DFT results

NbPtAl2 (P4/mmm), +1.5% uniaxial strain along [001] by HSE06 => near-Fermi-level density of states (DOS, window half-width ≈ 0.2 eV) 0.338 states/eV per atom, mean Fermi velocity ⟨vF⟩ 5.457 10⁵ m/s
GdYIr3Ga (R3m), at 8 GPa by r²SCAN => near-Fermi-level density of states (DOS, window half-width ≈ 0.2 eV) 0.500 states/eV per atom, degree of spin polarisation around EF 2.49 %, maximum site-projected spin moment 7.097 Bohr magnetons
InMgBi (F-43m), at 3 GPa by HSE03 => near-Fermi-level density of states (DOS, window half-width ≈ 0.2 eV) 0.235 states/eV per atom, mean Fermi velocity ⟨vF⟩ 7.659 10⁵ m/s
Ca1 In1 S1 Se1 (R3m) by r²SCAN+SOC => near-Fermi-level density of states (DOS, window half-width ≈ 0.2 eV) 0.720 states/eV per atom, mean Fermi velocity ⟨vF⟩ 2.277 10⁵ m/s
Cu1 S1 (F-43m) by r²SCAN => near-Fermi-level density of states (DOS, window half-width ≈ 0.2 eV) 0.803 states/eV per atom, mean Fermi velocity ⟨vF⟩ 5.025 10⁵ m/s
Ba1 P4 Pd2 (I4/mmm) by HSE06 => near-Fermi-level density of states (DOS, window half-width ≈ 0.2 eV) 0.183 states/eV per atom
CdI2-type TiTe2, sheared by +4.5% between the [1-100] and [11-20] axes by r²SCAN+D3(BJ)-ATM => near-Fermi-level density of states (DOS, window half-width ≈ 0.2 eV) 0.427 states/eV per atom, mean Fermi velocity ⟨vF⟩ 3.937 10⁵ m/s, ΔE vs. the undeformed cell 5.211 meV atom⁻¹, tangential stress 1.405 GPa
BiTe (Fm-3m) by PBEsol => near-Fermi-level density of states (DOS, window half-width ≈ 0.2 eV) 0.766 states/eV per atom, mean Fermi velocity ⟨vF⟩ 12.16 10⁵ m/s, second-order elastic constant C11 120.9 GPa, second-order elastic constant C12 21.73 GPa, second-order elastic constant C44 -1.10 GPa
In5N4P (R3m), at 20 GPa by r²SCAN+SOC => near-Fermi-level density of states (DOS, window half-width ≈ 0.2 eV) 0.058 states/eV per atom
HfZrW2Ge2 (I4mm) by r²SCAN => near-Fermi-level density of states (DOS, window half-width ≈ 0.2 eV) 0.426 states/eV per atom
Ge2 Pd3 Ru3 Si1 (P-6) by PBEsol => near-Fermi-level density of states (DOS, window half-width ≈ 0.2 eV) 0.975 states/eV per atom, modulus of rigidity (Hill average) 47.98 GPa, Hill Young's modulus EH 133.6 GPa, second-order elastic constant C11 264.7 GPa, second-order elastic constant C12 203.8 GPa, second-order elastic constant C13 172.5 GPa
Pb4 Sr1 (I4/mmm) by PBEsol => near-Fermi-level density of states (DOS, window half-width ≈ 0.2 eV) 0.404 states/eV per atom, second-order elastic constant C11 34.10 GPa, second-order elastic constant C12 34.25 GPa, second-order elastic constant C13 34.88 GPa, second-order elastic constant C33 63.53 GPa, second-order elastic constant C44 5.49 GPa
Au1 Fe2 Ni3 (P4/mmm) by r²SCAN (remark: doubtful: it relaxed to a cell whose proportions differ from the given one's by over 8%) => near-Fermi-level density of states (DOS, window half-width ≈ 0.2 eV) 0.675 states/eV per atom, degree of spin polarisation around EF -61.10 %, modulus of rigidity (Hill average) 38.36 GPa, Hill Young's modulus EH 107.6 GPa, second-order elastic constant C11 242.9 GPa, second-order elastic constant C12 123.1 GPa
Au1 Ir4 Lu1 (F-43m), in the unit cell of LuNi4Au by r²SCAN => near-Fermi-level density of states (DOS, window half-width ≈ 0.2 eV) 0.805 states/eV per atom
Nb2 Pt1 (I4/mcm), (001)-plane biaxial strain: +1.6%, cell clamped out of plane by WC => near-Fermi-level density of states (DOS, window half-width ≈ 0.2 eV) 0.972 states/eV per atom
Cu4 Ga1 Sc1 (Cmmm), in the unit cell of YCu4Ga by r²SCAN+SOC => near-Fermi-level density of states (DOS, window half-width ≈ 0.2 eV) 0.502 states/eV per atom
Al1 Ni1 (Cmcm) by LDA => near-Fermi-level density of states (DOS, window half-width ≈ 0.2 eV) 0.405 states/eV per atom, mean Fermi velocity ⟨vF⟩ 6.237 10⁵ m/s
Pt, uniaxial strain ∥ [111]: +3%, transverse dimensions constant by SCAN+rVV10 => near-Fermi-level density of states (DOS, window half-width ≈ 0.2 eV) 1.633 states/eV per atom, mean Fermi velocity ⟨vF⟩ 4.574 10⁵ m/s, Drude plasma energy ħω_p averaged over directions 9.152 eV, in-plane Drude plasma frequency 9.406 eV, c-axis Drude plasma frequency 8.622 eV, direction-averaged ρλ 3.607 10⁻¹⁶ Ω m²; vs experiment: unstrained Pt (Fm-3m): plasma energy 5.15 eV (Drude fit by eye to infrared optical constants), plasma energy 5.1 eV; unstrained Pt (fcc, Fm-3m): plasma energy 5.15 eV (optical)
Nb6RhNi (Pm-3) by r²SCAN+rVV10 => near-Fermi-level density of states (DOS, window half-width ≈ 0.2 eV) 0.754 states/eV per atom
K1 O8 (I4mm) by HISS => near-Fermi-level density of states (DOS, window half-width ≈ 0.2 eV) 0.378 states/eV per atom
tetragonal Pt2Si, [001] axis strained uniaxially by +1% by AM05 => near-Fermi-level density of states (DOS, window half-width ≈ 0.2 eV) 0.243 states/eV per atom, mean Fermi velocity ⟨vF⟩ 10.80 10⁵ m/s, ΔE vs. the undeformed cell 0.903 meV atom⁻¹, σ_uniaxial (tensile > 0) 1.933 GPa
Al4 Fe1 Ti3 (P4/mmm), in the unit cell of Mn3FeAl4 by r²SCAN (remark: doubtful: it relaxed to a cell whose proportions differ from the given one's by over 8%) => near-Fermi-level density of states (DOS, window half-width ≈ 0.2 eV) 0.663 states/eV per atom
Mo1 Zr2 (C2/m) by HSE06 => near-Fermi-level density of states (DOS, window half-width ≈ 0.2 eV) 1.126 states/eV per atom, mean Fermi velocity ⟨vF⟩ 3.628 10⁵ m/s
rock-salt ZrN (Fm-3m) by PBEsol => near-Fermi-level density of states (DOS, window half-width ≈ 0.2 eV) 0.327 states/eV per atom, mean Fermi velocity ⟨vF⟩ 10.32 10⁵ m/s, Drude plasma energy ħω_p averaged over directions 8.894 eV, direction-averaged ρλ 6.623 10⁻¹⁶ Ω m²; vs experiment: ZrN (Fm-3m): plasma energy 7.35 eV (film, 295 K, Drude-Lorentz fit to published optical spectra)